Simulation summary

* barium iridate (BaIrO3) [C2/c, monoclinic]: r²SCAN lattice parameter a 5.741 Å, unit-cell parameter b 9.923 Å, unit-cell parameter c 14.39 Å, cell angle beta (conventional cell) 91.67 °; vs experiment: a = 5.746, b = 9.929, c = 14.343 Å (6-layer polytype, polycrystal, powder X-ray diffraction, on the paper's own axes)
* I2La2Pb [P-3m1, trigonal]: HSE06+D3(BJ) computed energy gap 0.48 eV
* Al4As2InSb3 [Cm, monoclinic]: GGA-PBEsol bulk modulus B0 57 GPa
* Co8MoTaTi2 [Pmm2, orthorhombic], Sc incorporated on the Ti sublattice (ScTi) (next to 12 Co, 2 Ta and 2 Ti), 1 in 4: r²SCAN (remark: doubtful) near-Fermi-level density of states (DOS, window half-width ≈ 0.4 eV) 0.994 states/eV per atom, spin polarisation near the Fermi level -22.14 %, total magnetic moment per cell 21.66 μ_B, maximum spin magnetic moment on a single atom 1.489 μ_B
* Pt2RhSn4 [R-3m, rhombohedral]: PET-OMAD-S (machine-learned potential) Voigt–Reuss–Hill shear modulus 36.75 GPa, VRH-averaged elastic modulus E 100.0 GPa, single-crystal elastic constant C11 158.7 GPa, single-crystal elastic constant C12 112.9 GPa, single-crystal elastic constant C13 85.32 GPa, single-crystal elastic constant C33 192.1 GPa
* InRh2U2 [P4/mbm, tetragonal], (100) surface plane, 11.3 Å film: GGA-PBEsol E_vac − EF 3.26 eV
* Ag3F7Hf [Cm, monoclinic], Cl incorporated on the F sublattice (ClF) (site 2 of 5), 14.3% Cl: DD-r2SCANH computed widest band gap in the vicinity of the Fermi level 5.780 eV, computed occupied-unoccupied gap 5.780 eV
* NiPdSb2Sr [P4/nmm, tetragonal], (100) surface plane, 4.5 Å film: r²SCAN mean nearest-neighbor separation 2.627 Å, distance between the top and bottom atomic planes of the slab 2.867 Å, smallest interatomic separation 2.469 Å
* Co4Ni [Immm, orthorhombic], (001) surface plane, 12.2 Å film: HSE computed energy gap 0.00 eV
* Al2HgPt5 [Cmmm, orthorhombic]: r²SCAN lattice parameter a 7.705 Å, unit-cell parameter b 8.065 Å, unit-cell parameter c 3.982 Å, density 16.51 g cm⁻³, mean nearest-neighbor separation 2.686 Å, mean Hg–neighbor distance (12 nearest neighbors) 2.854 Å
* Ag2Pd3Y3 [P6_3/mcm, hexagonal]: rev-vdW-DF2 near-Fermi-level density of states (DOS, window half-width ≈ 0.4 eV) 0.615 states/eV per atom
* TaSe2 [P-6m2], P substituting for Se (site 1 of 4), 1 in 24: SG4 near-Fermi-level density of states (DOS, window half-width ≈ 0.4 eV) 0.662 states/eV per atom